{"compound": "cubic AuNa3Te2", "space_group": "#214", "system": "+2.4% uniaxial strain along [111]", "method": "DFT-PBEsol", "energy relative to the unstrained cell [meV/atom]": 0.973, "uniaxial stress, positive in tension [GPa]": 0.519}
{"compound": "trigonal BaLuO8P2", "space_group": "#164", "system": "+1% biaxial strain in the (0001) plane", "method": "hybrid DFT (HSE06)", "density of states within about 0.4 eV of the Fermi level [states/eV per atom]": 0.675, "energy relative to the unstrained cell [meV/atom]": 1.467, "mean in-plane stress, positive in tension [GPa]": 1.403}
{"compound": "hexagonal AsBiLi6", "space_group": "#187", "method": "WC", "lowest optical phonon at the zone centre (negative if imaginary) [cm⁻¹]": 58.44}
{"compound": "tetragonal Cu8Si", "space_group": "#139", "method": "vdW-DF", "remark": "doubtful: it includes the strain energy of another functional's geometry", "energy of formation [eV/atom]": 0.06}
{"compound": "orthorhombic Ca2O3Zn", "space_group": "#71", "method": "DFT (r2SCAN)", "elastic Debye temperature [K]": 433.1}
{"compound": "rhombohedral CHf2Mg", "space_group": "#160", "system": "on the lattice of MgTi2C", "method": "DFT (r2SCAN)", "mean distance to the nearest neighbour [Å]": 2.399, "mean distance from the Hf site to its 3 nearest neighbours [Å]": 2.183}
{"compound": "orthorhombic Ni2O5Pb3", "space_group": "#65", "method": "BEEF-vdW", "net moment [μB/atom]": 0.06}
{"compound": "orthorhombic AlGaS2Te", "space_group": "#44", "method": "hybrid DFT (HSE06)", "volume [Å³/atom]": 26.0}
{"compound": "trigonal SSe7Sn3Ti", "space_group": "#156", "system": "+0.75% biaxial strain in the (0001) plane", "method": "r2SCAN+D3(BJ)", "computed smallest direct gap [eV]": 0.518}
{"compound": "trigonal S7SeSn2Zr2", "space_group": "#156", "method": "PET-OMAD-S+D3(BJ) (machine-learned potential)", "shear modulus (Hill average) [GPa]": 28.91, "Young's modulus (Hill average) [GPa]": 71.78, "elastic constant C11 [GPa]": 132.6, "elastic constant C12 [GPa]": 34.88, "elastic constant C13 [GPa]": 18.08, "elastic constant C33 [GPa]": 53.96}
{"compound": "cubic Cd7Pt", "space_group": "#225", "method": "hybrid DFT (HSE06)", "remark": "doubtful: it includes the strain energy of another functional's geometry", "energy of formation [eV/atom]": -0.08}
{"compound": "orthorhombic CuGaO2 (copper gallium oxide)", "space_group": "#33", "method": "DFT (r2SCAN)", "volume [Å³/atom]": 11.8, "lab value": "volume 11.90 Å³/atom (293 K, diffraction)"}
{"compound": "orthorhombic MnNi3", "space_group": "#59", "method": "DFT (r2SCAN)", "net moment [μB/atom]": 1.36, "lab value": "MnNi3 (Cu3Au type, Pm-3m): saturation moment per atom 1.1 μB (0 K, ordered state)"}
{"compound": "TeSe2", "space_group": "P41212", "method": "RPA@r2SCAN", "energy of formation [eV/atom]": 0.14}
{"compound": "rhombohedral AuFePd2", "space_group": "#166", "method": "DFT-PBEsol", "net moment [μB/atom]": 0.90}
{"compound": "orthorhombic ordered Mg0.5Zn0.5Se", "space_group": "#39", "method": "DFT (r2SCAN)", "volume [Å³/atom]": 24.4}